Calculated properties

| Compound | Symmetry | System | Method | Remark | Result | experiment |
|---|---|---|---|---|---|---|
| tetragonal Ba1 In1 P1 | P4/nmm | - | PBEsol | - | elastic stiffness coefficient c33 90.76 GPa; elastic stiffness coefficient c44 10.06 GPa; ν_H 0.274; speed of sound (longitudinal, polycrystalline) 3.455 km/s; polycrystalline transverse sound velocity 1.927 km/s; Θ_D (elastic) 201.9 K | - |
| orthorhombic Ag2 S2 Sn1 Te2 Zn1 | Fmm2 | - | r²SCAN | - | lattice parameter along the a axis 8.091 Å; cell length b 8.619 Å; cell parameter along the c axis 12.51 Å | - |
| orthorhombic Br3 In1 Mg1 | Pnma | (010) slab, slab thickness = 5.9 Å | HSE06 | - | mean distance to the closest neighbouring atom 2.606 Å; vertical distance between the film's topmost and bottommost nuclei 6.724 Å; minimum nearest-neighbour distance 2.409 Å | - |
| hexagonal Cu3 Ni2 Pt1 | P-6m2 | - | HSE06 | - | density of states N(E) averaged over approximately E_F ± 0.2 eV 0.440 states/eV per atom | - |
| monoclinic Au6 Hf2 Ru1 | C2/m | - | r²SCAN+SOC | - | density of states N(E) averaged over approximately E_F ± 0.2 eV 0.346 states/eV per atom | - |
| tetragonal F6 Mg1 Ra2 | I4/mmm | (100) slab, slab thickness = 8.2 Å | r²SCAN+D4+SOC | - | calculated direct band gap 6.389 eV | - |
| S3 Te1 W2 | - | Se substituting for S (Se_S) (site 2 of 3) in a sheet, 8.33% Se doping | HSE06 | doubtful | ionization energy 6.24 eV | - |
| orthorhombic sodium bifluoride | Pnnm | (001) slab, slab thickness = 6.9 Å | SevenNet-0 (machine-learned potential) | - | γ_surf 0.28 J m-2 | - |
| rhombohedral Ag1 Au2 Mg4 Rh1 | R-3m | neutral Au vacancy defect (Vac_Au), 32-site supercell, all Δμ = 0 relative to the elemental phases | BEEF-vdW | doubtful: it includes the strain energy of another functional's geometry | E_form 1.53 eV | - |
| monoclinic Mo1 S2 Te2 W1 | Pm | - | PET-OMat-S+D3(BJ) (machine-learned potential) | - | E_form -0.53 eV/atom | - |
| tetragonal Mn1 Nb1 Pd14 | P4/mmm | - | TASK | - | density of states N(E) averaged over approximately E_F ± 0.4 eV 0.855 states/eV per atom; electron spin polarization in an energy window around E_F -6.09 %; maximum local spin moment 4.287 Bohr magnetons | - |
| romarchite (tin monoxide) | - | - | rev-vdW-DF2 | - | volume 17.9 Å³/atom | volume 17.46 Å³/atom (diffraction) |